DFT results

compound; symmetry; case; theory; remark; calculated E_gap [eV]; lab value
Ag2Cu; P63/mmc; -; AM05; -; 0.00; -
Cu8Ga; I4/mmm; -; vdW-DF-cx; -; 0.00; -
Bi2S3; R-3c; -; DFT-HSE06; -; 1.54; Bi2S3 (Pnma): band gap = 1.29 eV (powder, diffuse reflectance)
NdHI2; P63/mmc; on the lattice of LaHI2; rVV10+SOC; doubtful; 0.28; -
Fr2KBiH2F4; I4/mmm; -; DFT-r2SCAN; -; 2.65; -
BeZnS2; Pmn2_1; -; DFT (LDA); -; 2.62; -
Ti6AgSn; P-6m2; -; HISS; -; 0.00; -
rock-salt TaC; Fm-3m; +0.75% shear strain between [001] and [110]; HSE12s; -; 0.00; -
BaSrHfNbO6; F-43m; -; DFT-HSE06; -; 0.00; -
Ca4Si2Se7S; Pm; +1.6% biaxial strain in the (100) plane, other dimensions held; DFT-HSE06; -; 3.36; -
Ag3PS4; I-42m; -; DFT-PBEsol; -; 0.92; Ag3PS4 (Pmn21): optical gap = 2.43 eV (at room temperature, by diffuse reflectance)
La2GeMoO8; I-4; -; DFT-HSE06; -; 4.06; -
MgNiO2; I4_1/amd; -; AM05+SOC; not the ground state; 0.00; -
LiNaMoO4; I-4; -; DFT-r2SCAN; -; 5.03; -
HfV3Ga2C2; P3m1; on the lattice of HfV3Al2C2; DFT (LDA); -; 0.00; -
BaRu2Sn2; I4/mmm; -; DFT-HSE06; -; 0.00; -